First-principles data

Calculations on Cu2SnTe3 (space group Imm2) (-1.6% biaxial strain parallel to (001)) with DFT-r2SCAN yield an a of 4.292 Å, a unit-cell edge length b of 12.78 Å, a c of 6.195 Å, a calculated density of 6.144 g/cm3, a mean nearest-neighbour (NN) spacing of 2.598 Å and a shortest Te–neighbor distance in the first coordination shell of 2.559 Å. Experimentally, Cu2SnTe3 (Imm2) has a = 4.274, b = 12.833 Å (powder XRD, on the paper's own axes). Experimentally, unstrained Cu2SnTe3 (tetragonal) has a density of 6.27 g/cm³ (calculated from X-ray cell). With DFT-r2SCAN, we obtain for IrMo (space group P4/mmm) an a of 2.753 Å, a c of 3.894 Å, a calculated density of 16.21 g/cm3 and a mean nearest-neighbour (NN) spacing of 2.753 Å. With DFT-r2SCAN, we obtain for ordered In1.5Al0.5Se3 (space group R3) (+0.75% biaxial strain parallel to (0001)) an a of 6.851 Å, a c of 18.18 Å, a calculated density of 5.697 g/cm3, a mean nearest-neighbour (NN) spacing of 2.624 Å, a shortest Al–neighbor distance in the first coordination shell of 2.566 Å and a d_max from Al to its first coordination shell of 2.625 Å. With DFT-r2SCAN, we obtain for Cu2CdGeSe3Te (space group Cm) (+0.5% uniaxial strain along [010]) an a of 8.328 Å, a unit-cell edge length b of 8.339 Å, a c of 6.962 Å, a calculated density of 5.743 g/cm3, a mean nearest-neighbour (NN) spacing of 2.465 Å and a shortest Se–neighbor distance in the first coordination shell of 2.411 Å.